We ran AM05 on TaAl$_{2}$ in P6$_{2}$22 (under an applied pressure of 12 GPa) and found that its DOS near E$_{F}$ (about ±0.2 eV) is 0.669 states/eV per atom.
We ran DFT (r2SCAN) on WP2 in C2/m (at 4.5 GPa) and found that its average volume per atom is 14.4 Å^3/atom. When WP2 (C2/m) at ambient pressure is measured, the volume is 14.60 Å³/atom (diffraction).
When CsCl-type LiAu in Pm$\bar{3}$m is calculated with DFT (r2SCAN), the average volume per atom is 15.0 Å^3/atom.
We ran LAK on Sr$_{2}$ZrNbO$_{6}$ in P4/mmm and found that its DOS near E$_{F}$ (about ±0.2 eV) is 0.244 states/eV per atom.
We ran GW (G0W0@PBE) on TiO$_{2}$ in P4$_{2}$/mnm (at the lattice parameters of SnO$_{2}$) and found that its theoretical bandgap is 2.39 eV. Measurements on unstrained TiO2 (phase not stated) find a band gap of 3.0 eV (298 K).
We ran DFT (PBE) on HfTa$_{2}$Nb$_{2}$C$_{5}$ in Imm2 (biaxially strained by +1% in the (001) plane) and found that its DOS near E$_{F}$ (about ±0.2 eV) is 0.302 states/eV per atom, its E(ε) − E(0) is 4.162 meV atom⁻¹ and its ⟨σ$_{∥}$⟩ (tension positive) is 6.193 GPa.
We ran DFT (PBE) on GeSi$_{5}$C$_{6}$ in P31m and found that its crystallographic density D$_{x}$ is 3.664 g/cm³, its mean nearest-neighbour distance is 1.901 Å, its cell parameter a is 5.398 Å, its lattice parameter c is 5.120 Å and its mean Ge-site bond distance (CN = 4) is 1.985 Å.
We ran revPBE+D3(BJ) on In$_{4}$Al$_{2}$As$_{3}$Sb$_{3}$ in P3m1 (+1.6% [11$\bar{2}$0] uniaxial strain) and found that its theoretical bandgap is 0.00 eV.
We ran DFT (r2SCAN) on ordered Mg$_{0.5}$Zn$_{0.5}$O in Pmc2$_{1}$ (+1.6% [100] uniaxial strain) and found that its m$_{e}$* is 0.30 mₑ.
When TiSi in Cmmm (biaxially strained by +3% in the (010) plane) is calculated with PET-OMat-S (machine-learned potential), the lowest optical-branch frequency at the BZ center (negative for an imaginary mode) is 181.6 cm⁻¹.
When cubic Laves phase ScAl$_{2}$ is calculated with PET-OMat-S (machine-learned potential) (remark: without LO-TO splitting), the highest optical phonon frequency at Γ is 461 cm⁻¹.
When PdPtSi$_{2}$ in Pmn2$_{1}$ (biaxially strained by +3% in the (001) plane) is calculated with DFT (PBE), the DOS near E$_{F}$ (about ±0.2 eV) is 0.245 states/eV per atom, the E(ε) − E(0) is 17.75 meV atom⁻¹ and the ⟨σ$_{∥}$⟩ (tension positive) is 6.193 GPa.